DFT results

V2Pd5Pt (I4/mmm) was studied in SevenNet-0 (machine-learned potential), where its mean atomic volume equals 14.9 Å³ per atom.
Within vdW-DF-cx, MgRh5 (R32) (+2.4% biaxial strain in the (0001) plane) is found to have a DOS within ~0.2 eV of EF of 1.482 states/eV per atom, a strain energy Es of 18.80 meV atom⁻¹ and an average in-plane normal stress (+ tensile, − compressive) of 8.424 GPa.
ordered CaAuAs0.25P0.75 (Fmm2) was studied in PET-OMAD-S (machine-learned potential), where its formation energy from the elements equals -0.88 eV atom⁻¹.
Rb3OI (Pm-3m) was studied in WC, where its mean atomic volume equals 34.0 Å³ per atom.
Within PBEsol, MgCa2S3 (Immm) (remark: doubtful) is found to have an electron band mass of 0.42 m_e.
Within HSE06, ordered Sr0.75Ca0.25F2 (I4/mmm) is found to have a computed band gap of 8.99 eV.
GaAlAsSb (P3m1) was studied in MS2, where its mean atomic volume equals 25.7 Å³ per atom.
Within r2SCAN, TiGe (P213) is found to have a lowest Γ-point phonon frequency excluding acoustic modes (imaginary reported as negative) of 53.84 cm^-1.
Pd2NiMg3 (P4/mmm) was studied in r2SCAN, where its mean atomic volume equals 15.0 Å³ per atom.
As measured, TiO2 (I41/amd) has a thermal conductivity of 13.9 W/(m K) (film, 345 nm, in the basal plane, 295 K, beam-offset time-domain thermoreflectance) and a thermal conductivity of 4.3 W/(m K) (film, 345 nm, along c, 295 K, time-domain thermoreflectance). As measured, TiO2 (anatase, I41/amd) has a thermal conductivity of 5.7 W/(m K) (300 nm polycrystalline sputtered film, through-thickness, electrical conductivity below 3 S/m, pulsed light heating thermoreflectance). anatase (titanium(IV) oxide) (+1.5% uniaxial strain along [110]) was studied in r2SCAN, where its lowest Γ-point phonon frequency excluding acoustic modes (imaginary reported as negative) equals 143.2 cm^-1, its average lattice thermal conductivity at 300 K equals 11.17 W/mK, its κL perpendicular to c at 300 K equals 13.31 W/mK, its κph ∥ c at 300 K equals 6.876 W/mK and its κl,avg (300 K, no isotope scattering) equals 11.21 W/mK.
Within rev-vdW-DF2, H2AlBr5 (P1) is found to have an electron band mass of 0.40 m_e.
Within SevenNet-0 (machine-learned potential), Al3PO7 (R3m) is found to have an elastic tensor component C44 of 73.05 GPa, a VRH Poisson's ratio of 0.293, a vL (polycrystal) of 9.107 km/s, a transverse acoustic velocity vT in polycrystalline form of 4.931 km/s and an elastic Debye temperature θD of 749.9 K.